Calculated properties

Crystal  Space group  System  Functional  Remark  Result  measured
BaPt2Se3  P4_12_12  constrained to the BaPt2S3 lattice  DFT (PBE)  -  effective mass of electrons 0.97 m0  -
CaVIn9  P6_3/mmc  -  DFT (PBE)  -  computed k-mesh bandgap (can be wider than the actual bandgap, values under 0.1 eV given as 0) 0.00 eV  -
VSe2  -  freestanding sheet, in-plane εxx = εyy = +2.4%  HSE06 hybrid DFT  not the ground state  maximum atom-resolved spin moment 1.339 Bohr magnetons  -
ordered Mg0.8Zn0.2Se  I4/m  -  MACE-MPA-0 (machine-learned potential)  without LO-TO splitting  highest phonon wavenumber at q = 0 (without LO–TO splitting) 214 1/cm  -
LuAu3Al7  R-3c  -  r2SCAN+rVV10  -  near-Fermi-level density of states (DOS, window half-width ≈ 0.4 eV) 0.178 states/eV per atom  -
VCr2Sn  Fm-3m  -  DFT-LDA  doubtful  θD from elastic constants 439.5 K  -
HfZrO4  R-3m  -  LDA (VWN)  -  hole conductivity effective mass (directional harmonic mean) 0.704 m0  -
Cd4PTe2Br  Pmm2  uniaxial strain ∥ [100]: +2.4%  DFT (PBE)  -  maximum first-shell Te–neighbour separation r_max 2.975 Å; mean ε_trans -0.882 %  -
ZnAl2Se4  I-4  -3% strain along [001], no Poisson relaxation  r2SCAN meta-GGA  without LO-TO splitting  highest phonon wavenumber at q = 0 (without LO–TO splitting) 382 1/cm  -
ordered Sn0.875Ge0.125  P-43m  -  GFN1-xTB (tight binding)  -  incompressibility 61 GPa  -
zinc-blende Si0.5Ge0.5  F-43m  -  AM05  -  incompressibility 80 GPa  -
CoNiB2  Amm2  +3% biaxial (001) strain at constant perpendicular cell length  PET-MAD-S 1.6 (machine-learned potential)  -  strain energy 22.14 meV/atom; average in-plane stress (tensile positive) 14.38 GPa  -
CSi2N4  P2_1/m  -  DFT (PBE)  -  hole conductivity effective mass (directional harmonic mean) 1.034 m0  -
BeCd2ZnSe4  Pm  -  DFT (PBEsol)  -  computed band gap 0.9 eV  -
ordered Zr0.25Ti0.75O2  Pm  uniaxial strain ∥ [100]: -2%  DFT (PBEsol)  -  strain energy 0.778 meV/atom; σ_uniaxial (tensile > 0) -0.498 GPa  -
NbRuCoAl  P4mm  -  DFT (PBE)  -  lowest q = 0 optical phonon frequency ν_opt (minus sign if imaginary) 159.5 1/cm  -
Ga2AlP3  I-4m2  -1.5% biaxial strain parallel to (001)  DFT (PBEsol)  -  lowest q = 0 optical phonon frequency ν_opt (minus sign if imaginary) 90.44 1/cm  -
MnZnTe2  Cm  -  DFT (PBEsol)  -  computed band gap 0.8 eV  MnZnTe2 (alloy, F-43m): optical gap 2.0 eV (UV-vis-NIR absorption edge)
Ag2ZnC4N4S4  C2/c  uniaxial strain ∥ [100]: +1.5%  DFT (PBEsol)  -  effective mass of electrons 1.21 m0  -
CdSnSeTe  P3m1  -  PET-MAD-S 1.6 (machine-learned potential)  -  elastic constant C44 11.57 GPa; VRH Poisson's ratio 0.412  -
Cs2NaF3  P-3m1  -  PET-MAD-S 1.6 (machine-learned potential)  -  volume per atom 22 Å³ per atom  -
InAl2Sb3  P3m1  -  DFT (PBEsol)  doubtful: differences from other cells or methods may come from unequal k-meshes, smearings or other settings  formation enthalpy -0.1 eV/atom  -
AgZnH3  Pm-3m  -  DFT (PBE)  doubtful: the cell is unstable against strain in DFT  elastic constant C11 48.83 GPa; elastic constant C12 76.64 GPa; elastic constant C44 -21.82 GPa  -
MnPb  P2_13  -  DFT (PBEsol)  -  formation enthalpy 0.5 eV/atom  -